DFT results

Calculations on Ba2CdN2 (I4/mmm, No. 139) (+1% uniaxial deformation along [110]) with r²SCAN yield a directional harmonic mean hole mass ⟨1/mh*⟩⁻¹ of 0.725 m_e, an E_strained − E_unstrained of 0.447 meV atom⁻¹ and a uniaxial stress (+ tensile, − compressive) of 0.729 GPa.
Calculations on Eu2STe (P4/mmm, No. 123) (+2% uniaxial deformation along [100]) with r²SCAN yield a magnetic moment of 3.50 Bohr magnetons per atom.
With GGA-PBEsol, we obtain for Mn3Pd7 (C2/m, No. 12) (magnetic ordering: ferromagnetic) an a of 13.94 angstrom, a lattice parameter b of 3.911 angstrom, a lattice parameter c of 5.433 angstrom, a mass density of 10.49 g cm⁻³, a mean NN distance of 2.655 angstrom and an interaxial angle β in the conventional cell of 103.5 degrees.
Calculations on CoAg5Al (I4mm, No. 107) with r²SCAN yield an average DOS within approximately ±0.2 eV of the Fermi level of 0.338 states/eV per atom, a spin polarisation of the electronic states near the Fermi level of -22.92 % and a maximum spin magnetic moment on a single atom of 2.014 Bohr magnetons.
Calculations on Pt5InGe (P4/mmm) with r2SCAN+SOC yield an average DOS within approximately ±0.2 eV of the Fermi level of 0.447 states/eV per atom.
Calculations on ilmenite-type ZnSnO3 (-1% uniaxial deformation along [0001]) with PBE0@PBE yield a calculated VBM–CBM gap of 4.04 eV. When unstrained ZnSnO3 (R-3) is measured, the band gap is 3.7 eV (powder, optical absorption).
Calculations on C18H8N4Te2 (C2/m, No. 12) (under an applied pressure of 1 GPa) with rVV10 yield an average DOS within approximately ±0.4 eV of the Fermi level of 0.151 states/eV per atom.
Calculations on WFeIr2 (P4/mmm, No. 123) with HSE06 yield an elastic stiffness constant C13 of 242.7 GPa, an elastic stiffness constant C33 of 640.1 GPa, an elastic stiffness constant C44 of 276.1 GPa, an isotropic Poisson ratio (VRH) of 0.232, an aggregate compressional wave velocity VP of 5.935 km/s and a vt (polycrystal) of 3.505 km/s.
Calculations on In3GaBP5 (R3m, No. 160) with PET-OMat-S (machine-learned potential) yield a lowest ω_opt(Γ) (< 0 if imaginary) of 41.21 cm-1.
With GGA-PBEsol, we obtain for CrFeH (Pmma, No. 51) a K0 of 289 GPa.
With GGA-PBEsol, we obtain for TaBAsO (P4/nmm, No. 129) (using the VBAsO cell parameters) an average DOS within approximately ±0.2 eV of the Fermi level of 0.659 states/eV per atom.
Calculations on Mg6MnAs2 (P-62m, No. 189) (+1.5% uniaxial deformation along [0001]) with TPSS yield a volume of 20.3 Å3/atom.
With r²SCAN, we obtain for CoAg6Cu5 (Immm) an average DOS within approximately ±0.4 eV of the Fermi level of 0.294 states/eV per atom, a spin polarisation of the electronic states near the Fermi level of -9.47 % and a maximum spin magnetic moment on a single atom of 2.010 Bohr magnetons.
With optB86b-vdW, we obtain for SiS2 (P6_322, No. 182) a conduction-band effective mass of 0.41 m_e.
With GGA-PBEsol, we obtain for Ba3SrNb2O9 (P-3m1) (-1.2% uniaxial strain along [11-20]) (remark: doubtful) a directional harmonic mean hole mass ⟨1/mh*⟩⁻¹ of 1.796 m_e.
With HSE06, we obtain for Zn2SiO4-V (Imma) (+1.5% biaxial strain in the (001) plane) a maximum distance from Si to its first-shell neighbors of 1.707 angstrom and an out-of-plane strain normal to (001) of -1.810 %.
Calculations on NaTiSe4 (P21/c) (+2% biaxial strain in the (010) plane) with PET-MAD-S 1.6 (machine-learned potential) yield a volume of 25.2 Å3/atom. Measurements on unstrained NaTiSe4 (P21/c) find a volume of 23.86 Å³/atom (diffraction).
Calculations on CuCdGe2As4 (I-4) with r²SCAN yield an a of 5.763 angstrom, a lattice parameter c of 11.20 angstrom, a mass density of 5.546 g cm⁻³, a mean NN distance of 2.423 angstrom, a shortest Ge nearest-neighbour distance of 2.448 angstrom and a maximum distance from Ge to its first-shell neighbors of 2.465 angstrom.
With GGA-PBEsol, we obtain for RaSrO4 (C2/m, No. 12) (under an applied pressure of 12 GPa) a directional harmonic mean hole mass ⟨1/mh*⟩⁻¹ of 2.493 m_e.
With revPBE0, we obtain for Ge-III (-1.5% isotropic strain within the (100) plane) a calculated VBM–CBM gap of 1.67 eV.
Calculations on Ga2O6BrCl (R3m) with GGA-PBEsol yield a conduction-band effective mass of 0.59 m_e.
With GGA-PBEsol, we obtain for Co7Ga (I4/mmm) (remark: without LO-TO splitting) a highest optical phonon frequency at Γ of 281 cm-1.
With GGA-PBEsol, we obtain for In2CoNi9 (P4/mmm, No. 123) a formation energy from the elements of -0.04 eV atom⁻¹.
With GGA-PBEsol, we obtain for RuZrNbN2 (R3m, No. 160) a formation energy from the elements of -0.92 eV atom⁻¹.
Calculations on Zr3TiO8 (P-43m) (+1.2% biaxial strain in the (001) plane) with r²SCAN (remark: doubtful: two programs disagree under PBEsol) yield a conduction-band effective mass of 2.16 m_e.
Calculations on In3GaTeSe3 (Pm, No. 6) (Pm-ordered, unlike-pair fraction 28%) with rev-vdW-DF2 yield an E − E(Pm order, 39% unlike pairs) of -0.367 meV atom⁻¹.
Calculations on Sr3Ta2TiO9 (P-3m1, No. 164) with r2SCAN+D3(BJ) yield an average DOS within approximately ±0.4 eV of the Fermi level of 0.226 states/eV per atom.
With HSE06, we obtain for AuAlSe2 (I-42d, No. 122) a volume of 24.2 Å3/atom.
Calculations on Fe6Pt5Ni (Immm, No. 71) with GGA-PBEsol yield a formation energy from the elements of -0.17 eV atom⁻¹.
With PET-OMat-S (machine-learned potential), we obtain for CuSnNS (R-3m, No. 166) a volume of 15.4 Å3/atom.
With r²SCAN, we obtain for Hf5Te4 (I4/m, No. 87) (+3% [001]/[100] shear strain) a mean NN distance of 2.911 angstrom, a shortest Hf nearest-neighbour distance of 2.887 angstrom and a maximum distance from Hf to its first-shell neighbors of 3.786 angstrom.
With GGA-PBEsol, we obtain for TiSnPt10P2 (I4/mmm, No. 139) an average DOS within approximately ±0.4 eV of the Fermi level of 0.526 states/eV per atom.